DFT results

PBEsol predicts that gold has an a of 4.080 Å, a volumetric mass density of 19.26 g/cm^3, a nearest-neighbor distance averaged over all atoms of 2.885 Å, a shortest Au nearest-neighbour distance of 2.885 Å and a distance from Au to its farthest first-shell neighbor of 2.885 Å. Experiment gives it a = 4.07 Å (fcc, 298 K) and a density of 19.32 g/cm³ (fcc, 273 K).

PBEsol predicts that ilmenite-type ZnGeO3 in R-3 has an a of 4.982 Å, a c of 13.83 Å, a volumetric mass density of 6.235 g/cm^3 and a nearest-neighbor distance averaged over all atoms of 1.903 Å. As measured, it has a = 4.957, c = 13.86 Å (ilmenite type, high-pressure phase).

LDA gives cubic Ca4SiIBr3 in P-43m an a of 6.799 Å, a volumetric mass density of 2.932 g/cm^3 and a nearest-neighbor distance averaged over all atoms of 2.904 Å.

PBEsol gives tetragonal Cu3Ru in P4/mmm an a of 2.532 Å, a c of 7.468 Å, a volumetric mass density of 10.12 g/cm^3, a nearest-neighbor distance averaged over all atoms of 2.532 Å, a shortest Cu nearest-neighbour distance of 2.532 Å and a distance from Cu to its farthest first-shell neighbor of 2.641 Å.

PBE gives hexagonal AgCo4Rh in P-6 an a of 4.590 Å, a c of 4.187 Å, a volumetric mass density of 9.706 g/cm^3, a nearest-neighbor distance averaged over all atoms of 2.544 Å, a shortest Rh nearest-neighbour distance of 2.575 Å and a distance from Rh to its farthest first-shell neighbor of 2.650 Å.

PBE+D3(BJ) predicts that hexagonal W3NbS8 in P-6m2 (+1% [0001] uniaxial strain) has an a of 3.187 Å, a c of 24.33 Å, a volumetric mass density of 6.990 g/cm^3, a nearest-neighbor distance averaged over all atoms of 2.422 Å, a shortest W nearest-neighbour distance of 2.414 Å and a distance from W to its farthest first-shell neighbor of 2.415 Å.

PBEsol gives chalcopyrite copper gallium sulfide an a of 5.283 Å, a c of 10.48 Å, a volumetric mass density of 4.482 g/cm^3 and a nearest-neighbor distance averaged over all atoms of 2.276 Å. Experiment gives it a = 5.34 Å (chalcopyrite, X-ray diffraction) and a density of 4.369 g/cm³ (single crystal).

PBEsol predicts that monoclinic Ni2TiZr in Pm has an a of 3.095 Å, a unit cell dimension b of 3.977 Å, a c of 5.020 Å, a volumetric mass density of 7.196 g/cm^3, a nearest-neighbor distance averaged over all atoms of 2.560 Å and a lattice angle β of the conventional cell of 106.6 deg.

PBEsol predicts that monoclinic Zn2CdMgTe4 in Cm has an a of 16.37 Å, a unit cell dimension b of 4.412 Å, a c of 7.697 Å, a volumetric mass density of 5.238 g/cm^3, a nearest-neighbor distance averaged over all atoms of 2.676 Å and a lattice angle β of the conventional cell of 117.5 deg.

r2SCAN predicts that rhombohedral zirconium titanate in R-3m has an a of 3.529 Å, a c of 16.90 Å, a volumetric mass density of 5.551 g/cm^3 and a nearest-neighbor distance averaged over all atoms of 2.098 Å. As measured, ZrTiO4 (orthorhombic, Pbcn) has a density of 5.15 g/cm³ (theoretical density from unit cell).

PBEsol predicts that TiHf2NbSi4 in Pmmm (-0.8% biaxial strain in the (100) plane) has an a of 3.737 Å, a unit cell dimension b of 4.502 Å, a c of 7.489 Å, a volumetric mass density of 8.040 g/cm^3, a nearest-neighbor distance averaged over all atoms of 2.619 Å and a shortest Si nearest-neighbour distance of 2.578 Å.

PBE predicts that a sheet of Bi3SbTe6 (-2.4% uniaxial strain along a shortest lattice vector) has an a of 4.283 Å, a unit cell dimension b of 7.661 Å, a nearest-neighbor distance averaged over all atoms of 3.071 Å, a thickness t measured between outermost atomic centres of 7.616 Å, a shortest Te nearest-neighbour distance of 2.977 Å and a distance from Te to its farthest first-shell neighbor of 3.298 Å.

PBEsol gives rhombohedral strontium hafnate in R3m an a of 5.801 Å, a c of 7.139 Å, a volumetric mass density of 7.521 g/cm^3 and a nearest-neighbor distance averaged over all atoms of 2.173 Å. Experiment gives SrHfO3 (perovskite) a density of 7.74 g/cm³ (from unit-cell volume).

PBE predicts that monoclinic InTi2CN2 in Cm (+2% [100] uniaxial strain) has an a of 14.06 Å, a unit cell dimension b of 3.116 Å, a c of 6.305 Å, a volumetric mass density of 6.201 g/cm^3, a nearest-neighbor distance averaged over all atoms of 2.149 Å and a shortest C nearest-neighbour distance of 2.063 Å.

PBEsol predicts that tetragonal HfZrO4 in P-4m2 has an a of 3.569 Å, a c of 5.154 Å, a volumetric mass density of 8.440 g/cm^3, a nearest-neighbor distance averaged over all atoms of 2.067 Å, a shortest O nearest-neighbour distance of 2.062 Å and a distance from O to its farthest first-shell neighbor of 2.073 Å.

PBE+U predicts that triclinic Cr3Cd2O8 in P-1 has an a of 5.054 Å, a unit cell dimension b of 5.966 Å and a c of 6.301 Å.

r2SCAN predicts that tetragonal Ag2SrSi2 in I4/mmm has an a of 4.390 Å, a c of 10.48 Å, a volumetric mass density of 5.911 g/cm^3 and a nearest-neighbor distance averaged over all atoms of 2.647 Å. Experimentally, it has a = 4.38, c = 10.48 Å and a density of 5.94 g/cm³ (ThCr2Si2 type, X-ray density, X-ray diffraction).

PBEsol predicts that β-cesium chloride (+0.5% [111] uniaxial strain) has an a of 6.903 Å, a volumetric mass density of 3.400 g/cm^3, a nearest-neighbor distance averaged over all atoms of 3.452 Å, a shortest Cs nearest-neighbour distance of 3.452 Å, a distance from Cs to its farthest first-shell neighbor of 3.452 Å and an avg. transverse strain ε_T of -0.192 %. Measurements on unstrained CsCl (halite type, Fm-3m) find a density of 3.23 g/cm³ (high-temperature phase). Measurements on unstrained CsCl (β (B1), Fm-3m) find a = 7.1 Å (above 730 K).

PBE predicts that MgPb2S2Se in Immm (-3.6% biaxial strain in the (001) plane) has an a of 3.924 Å, a unit cell dimension b of 5.677 Å, a c of 12.84 Å, a volumetric mass density of 6.755 g/cm^3, a nearest-neighbor distance averaged over all atoms of 2.759 Å and a shortest Mg nearest-neighbour distance of 2.656 Å.

PBEsol gives monoclinic ScSi2NbTe8 in Cm (-1.5% [010] uniaxial strain) an a of 15.88 Å, a unit cell dimension b of 3.753 Å, a c of 10.72 Å, a volumetric mass density of 6.314 g/cm^3, a nearest-neighbor distance averaged over all atoms of 2.674 Å and a shortest Si nearest-neighbour distance of 2.594 Å.

PBEsol predicts that monoclinic ZrGe2SiO8 in C2 has an a of 7.405 Å, a unit cell dimension b of 7.347 Å, a c of 7.464 Å, a volumetric mass density of 3.211 g/cm^3, a nearest-neighbor distance averaged over all atoms of 1.714 Å and a lattice angle β of the conventional cell of 90.51 deg.

r2SCAN gives In6PAs4Sb in Pm (+1% biaxial strain in the (001) plane) an a of 7.611 Å, a unit cell dimension b of 4.392 Å, a c of 10.60 Å, a volumetric mass density of 5.351 g/cm^3, a nearest-neighbor distance averaged over all atoms of 2.640 Å and a shortest As nearest-neighbour distance of 2.626 Å.

PBEsol predicts that C14 Laves phase Fe2Ti (+2% [11-20] uniaxial strain) has an a of 4.633 Å, a c of 7.586 Å, a volumetric mass density of 7.416 g/cm^3, a nearest-neighbor distance averaged over all atoms of 2.416 Å, a shortest Fe nearest-neighbour distance of 2.255 Å and a distance from Fe to its farthest first-shell neighbor of 2.424 Å. As measured, unstrained Fe2Ti (MgZn2 type, P63/mmc) has a = 4.787, c = 7.815 Å (X-ray diffraction).

PBE predicts that orthorhombic IrWO4 in Pmmm (-0.5% [100] uniaxial strain) has an a of 3.011 Å, a unit cell dimension b of 6.701 Å, a c of 6.737 Å, a volumetric mass density of 10.75 g/cm^3, a nearest-neighbor distance averaged over all atoms of 1.986 Å and a shortest W nearest-neighbour distance of 1.949 Å.

PBE predicts that B20 CoSi in P213 (+1.5% biaxial strain in the (111) plane) has an a of 4.458 Å, a volumetric mass density of 6.525 g/cm^3, a nearest-neighbor distance averaged over all atoms of 2.326 Å, a shortest Si nearest-neighbour distance of 2.296 Å, a distance from Si to its farthest first-shell neighbor of 2.789 Å and a (111) out-of-plane strain of -1.031 %. In experiments on unstrained CoSi (FeSi type (B20), P213), a = 4.447 Å (X-ray diffraction). In experiments on unstrained CoSi (cubic, P213), the density is 6.6 g/cm³.

PBE+U gives orthorhombic CrTlSi2O6 in C222 an a of 5.567 Å, a unit cell dimension b of 10.28 Å and a c of 5.589 Å.

PBEsol gives Zr4TiN5 in R-3m (+0.5% biaxial strain in the (0001) plane) an a of 3.195 Å, a c of 38.65 Å, a volumetric mass density of 7.039 g/cm^3, a nearest-neighbor distance averaged over all atoms of 2.240 Å, a shortest Zr nearest-neighbour distance of 2.258 Å and a distance from Zr to its farthest first-shell neighbor of 2.277 Å.

PBEsol predicts that Pt4Ni4Ge3Si5 in Pm has an a of 5.415 Å, a unit cell dimension b of 3.500 Å, a c of 11.72 Å, a volumetric mass density of 10.27 g/cm^3, a nearest-neighbor distance averaged over all atoms of 2.358 Å and a lattice angle β of the conventional cell of 90.29 deg.

r2SCAN predicts that beta-tungsten monoboride in Cmcm (external pressure of 10 GPa) has an a of 3.137 Å, a unit cell dimension b of 8.396 Å, a c of 3.069 Å, a volumetric mass density of 15.99 g/cm^3, a nearest-neighbor distance averaged over all atoms of 2.076 Å and a shortest B nearest-neighbour distance of 1.847 Å. In experiments on WB (oC8, Cmcm), a = 3.19 Å (on the paper's own axes). In experiments on WB (β, Cmcm) at ambient pressure, the density is 16 g/cm³.

LDA gives orthorhombic PdPtSi2 in Pmn21 an a of 3.527 Å, a unit cell dimension b of 5.542 Å, a c of 5.956 Å, a volumetric mass density of 10.20 g/cm^3, a nearest-neighbor distance averaged over all atoms of 2.415 Å and a shortest Pd nearest-neighbour distance of 2.408 Å.

PBEsol predicts that CsCuCl3 in C2221 (-0.5% biaxial strain in the (001) plane) has an a of 7.197 Å, a unit cell dimension b of 11.94 Å, a c of 11.89 Å, a volumetric mass density of 3.938 g/cm^3, a nearest-neighbor distance averaged over all atoms of 2.486 Å and a shortest Cl nearest-neighbour distance of 2.208 Å.

PBE predicts that orthorhombic Ni3Tb2B6 in Cmmm has an a of 7.734 Å, a unit cell dimension b of 8.667 Å and a c of 3.484 Å.